Calculated properties

La2WO6 in Pmn21 was studied in HSE06, where its computed minimum direct band gap equals 4.41 eV, its density equals 6.86 g cm⁻³ and its decomposition energy ΔE_d (compound minus competing phases) equals 7 meV per atom.
monoclinic cobalt diarsenide (nonmagnetic calculation) was studied in r²SCAN+rVV10, where its atomic volume equals 15.2 Å^3/atom. As measured, CoAs2 (P21/c) has a volume of 15.42 Å³/atom (diffraction).
Mg2SnGeO6 in R3 (nonmagnetic calculation) was studied in r²SCAN+U+rVV10, where its atomic volume equals 10.4 Å^3/atom.
Sr2NbMoO6 in P2_1/c was studied in r2SCAN, where its net magnetic moment μ equals 0.00 μB per atom.
Within r2SCAN, Zr2Zn2Sn in C2/m is found to have a density of 7.38 g cm⁻³, a decomposition energy ΔE_d (compound minus competing phases) of 55 meV per atom, an atomisation energy per atom of 3.95 eV per atom and a N(E_F) of 0.45 per eV per atom.
The (001) facet of IrGe in Pnma was studied in r2SCAN, where its work function equals 4.67 eV.
Within r2SCAN, Y2Fe in Pnma is found to have a max. atomic moment of 2.85 Bohr magnetons, a net magnetization of 0.00 T, a magnitude of the spin polarisation of the Fermi-level density of states of 0.00 % and a magnetic energy difference ΔE = E_other − E_FM (lowest-energy other order) of -33 meV per magnetic atom.
Sn6(S6)(P2S6)6 in P1 was studied in r²SCAN+rVV10, where its atomic volume equals 23.1 Å^3/atom.
TcSi2 in I4/mmm was studied in r2SCAN, where its computed E_gap equals 0.00 eV.
Within r2SCAN, Ti7Ga in Fm-3m is found to have a net magnetic moment μ of 0.00 μB per atom.
GaReI6 in P2_1/m was studied in r²SCAN+rVV10, where its atomic volume equals 42.7 Å^3/atom.
CsLu(AsO4)F in Pna2_1 was studied in HSEsol, where its formation energy equals -2.63 eV per atom.